cubic SnS2 (Fd-3m, No. 227)
functional: DFT (LDA)
cell volume per atom: 22.9 Å³ per atom

HfSTe (P3m1)
functional: DFT-r2SCAN
density of states within about 0.2 eV of the Fermi energy: 0.155 states/eV per atom
average electron speed at the Fermi level: 3.526 10⁵ m/s

Ir2Pb2O7 (Fd-3m), +2% biaxial strain in the (111) plane, other dimensions held
functional: DFT-PBEsol
mean distance to the closest neighbouring atom: 2.068 Å
min. Pb–1NN distance: 2.243 Å
longest center-to-vertex distance in the Pb coordination polyhedron: 2.256 Å

KF (Fm-3m), -1% uniaxial strain along [001]
functional: PET-OMAD-S+D3(BJ) (machine-learned potential)
elastic strain energy: 0.455 meV/atom
uniaxial stress (tension positive): -0.832 GPa

monoclinic V2W3 (C2/m, No. 12), +3.6% uniaxial deformation along [001]
functional: PET-MAD-S 1.6 (machine-learned potential)
cell volume per atom: 15.2 Å³ per atom

trigonal Hg2CdTe3 (P3m1, No. 156), cell parameters taken from Hg2ZnTe3
functional: MACE-MPA-0 (machine-learned potential)
GH: 11.84 GPa
Young's modulus (Voigt–Reuss–Hill average): 32.78 GPa
C11: 68.61 GPa
C12: 39.32 GPa
C13: 34.22 GPa
C33: 72.17 GPa

orthorhombic CuInSn2O6 (Amm2, No. 38)
functional: DFT-r2SCAN
a-axis length: 7.962 Å
lattice constant b: 5.640 Å
unit-cell parameter c: 5.974 Å
crystal density: 6.336 g/cm3
mean distance to the closest neighbouring atom: 2.019 Å

MnCo3 (P4/mmm)
functional: DFT-r2SCAN
calculated band gap: 0.00 eV

δ-MoN (P63mc)
functional: optB88-vdW
remark: doubtful: it includes the strain energy of another functional's geometry
formation energy from the elements: -0.80 eV/atom
expt.: MoN (phase not stated): formation enthalpy = -17 kcal/mol

trigonal Pb7Sn (P3m1, No. 156)
functional: DFT-PBE
remark: without LO-TO splitting
highest-frequency Γ mode without LO–TO splitting: 131 cm⁻¹

8H-ZnS (P6_3mc, No. 186), (0001)-plane biaxial strain: +2%
functional: SevenNet-l3i5 (machine-learned potential)
cell volume per atom: 20.8 Å³ per atom
expt.: unstrained ZnS (8-layer polytype, P63mc): volume = 19.71 Å³/atom (diffraction)

ordered In0.5Ga0.5S, sheet, cell parameters taken from InGaSe2
functional: DFT-PBEsol
remark: doubtful
directionally averaged hole effective mass (harmonic mean): 2.577 mₑ

tetragonal FePt3 (P4/mmm, No. 123), +1.6% strain along [001], no Poisson relaxation
functional: DFT-PBEsol
magnetic moment: 0.00 μB/atom
expt.: unstrained FePt3 (disordered fcc, Fm-3m): saturation moment per atom = 1 μB (disordered by cold working, low temperature)

tetragonal CoAl3 (P4/mmm, No. 123), (001)-plane biaxial strain: +0.8%
functional: DFT-r2SCAN
a-axis length: 2.750 Å
unit-cell parameter c: 7.343 Å
crystal density: 4.183 g/cm3
mean distance to the closest neighbouring atom: 2.529 Å
min. Al–1NN distance: 2.456 Å
longest center-to-vertex distance in the Al coordination polyhedron: 2.999 Å

CrNbCN (R3m)
functional: PET-OMat-S (machine-learned potential)
formation energy from the elements: -0.45 eV/atom

Sr2YRuO6 (R-3)
functional: DFT (LDA)
largest single-site spin moment (m_max): 1.462 Bohr magnetons
expt.: Sr2YRuO6 (ordered perovskite): ordered moment = 1.85 μB (for Ru, bulk, Type I antiferromagnetic)

monoclinic SbPO5 (Cc, No. 9), cell parameters taken from AsPO5
functional: HSE06@PBE
calculated band gap: 3.35 eV

orthorhombic Ta2O5 (Pmmn, No. 59)
functional: DFT-r2SCAN
cell volume per atom: 13.9 Å³ per atom
expt.: Ta2O5 (Pmmm): volume = 12.73 Å³/atom (diffraction)

monoclinic LiCu7O4 (C2/m, No. 12)
functional: PBE+D4
calculated band gap: 0.96 eV

HfMoC2 (R-3m)
functional: SevenNet-l3i5 (machine-learned potential)
formation energy from the elements: -0.51 eV/atom

orthorhombic PbS (Cmcm, No. 63)
functional: rev-vdW-DF2
cell volume per atom: 26.0 Å³ per atom
expt.: PbS (Fm-3m): volume = 25.86 Å³/atom (120 K, diffraction)

ZrSeTe (P-6m2), on the lattice of MoSeTe
functional: vdW-DF
calculated band gap: 0.00 eV

La3ReO8 (Cmcm)
functional: DFT-PBEsol
longest center-to-vertex distance in the Re coordination polyhedron: 1.952 Å

orthorhombic BiSbS3 (Immm, No. 71), under 2 GPa
functional: r2SCAN+D3(BJ)
remark: doubtful
density of states within about 0.2 eV of the Fermi energy: 0.299 states/eV per atom